| crystal | symmetry | system | experiment | theory | volume [Å³ per atom] |
|---|---|---|---|---|---|
| ZrFe3 intermetallic | P63/mmc | - | - | DFT-r2SCAN | 14.3 |
| Li3Au2In3 intermetallic | R3m | - | - | DFT-r2SCAN | 18.0 |
| CoSc7Cl12 | R-3 | - | - | r2SCAN+rVV10 | 22.7 |
| NbRh | P2/m | - | NbRh (P4/mmm): volume 15.38 Å³/atom (diffraction) | DFT-r2SCAN | 15.7 |
| Mn3WO6 (manganese tungsten oxide) | R-3 | - | volume 11.96 Å³/atom (diffraction) | r2SCAN+rVV10 | 11.6 |
| Ce2(CN2)NCl | Cmmm | - | volume 17.88 Å³/atom (293 K, diffraction) | DFT-r2SCAN | 17.5 |
| Fe2Zn5 intermetallic | P3m1 | - | - | DFT-r2SCAN | 13.6 |
| In11TiMo12O48 | P1 | - | - | r2SCAN+U | 12.0 |
| In1 Sb1 Si2 | I-42d | - | - | r2SCAN+rVV10 | 27.1 |
| LiTl5O8 | F-43m | - | - | DFT-HSE06 | 14.7 |
| Ba2 Ge1 Se4 | P21/m | - | volume 30.72 Å³/atom (diffraction) | r2SCAN+rVV10 | 30.7 |
| Ti2NbC3 (titanium niobium carbide) | Pnma | - | - | DFT-PBEsol | 10.3 |
| F1 Mg2 N1 | I41/amd | - | volume 11.00 Å³/atom (diffraction) | r2SCAN+rVV10 | 10.8 |
| Cu2 Se3 Si1 | Cc | - | - | r2SCANh | 20.7 |
| NiAs-type ScTe | - | - | - | DFT-r2SCAN | 25.7 |
| Tb2SBr2 | R-3m | - | - | r2SCAN+D4 | 26.5 |
| La3Ga5HfO14 | P321 | - | - | DFT-r2SCAN | 13.4 |
| SrSn2Br6 (strontium tin bromide) | C2/m | - | - | rev-vdW-DF2 | 32.4 |
| BiScO4 (bismuth scandium oxide) | Cmmm | - | - | DFT-HSE06 | 12.7 |
| Ag16 Ge7 Mg8 O32 Si1 | I-4 | - | - | DFT-r2SCAN | 13.6 |
| Hg(C5H3N6)2·2H2O | P21/c | - | volume 10.88 Å³/atom (296 K, diffraction) | r2SCAN+rVV10 | 10.2 |
| NaAu2Zn3 intermetallic | P6/mmm | - | - | DFT-r2SCAN | 18.1 |
| Ba24Sr11MgO36 (barium strontium magnesium oxide) | Pm | - | - | r2SCAN0 | 19.6 |
| ZnMn2F6 | P42/mnm | - | - | r2SCAN+U | 12.6 |
| As1 Ge16 Li1 O48 Zn14 | R3 | spin-restricted | - | r2SCANh | 9.8 |
| Se1 Si2 | P2/c | - | - | DFT-r2SCAN | 22.9 |
| Ti4WIr3 intermetallic | P4/mmm | - | - | DFT-r2SCAN | 15.1 |
| NbFeSi2 (niobium iron silicide) | Pbam | - | - | DFT-r2SCAN | 13.1 |
| YScO2 (yttrium scandium oxide) | R-3m | - | - | r2SCAN+rVV10 | 16.6 |
| Ta2V3Ru intermetallic | P-3m1 | - | - | r2SCAN+rVV10 | 14.6 |
| 1T-HfS2 | - | - | - | optB86b-vdW | 22.1 |
| YCu3O4 (yttrium copper oxide) | Pm-3n | - | - | DFT-r2SCAN | 10.9 |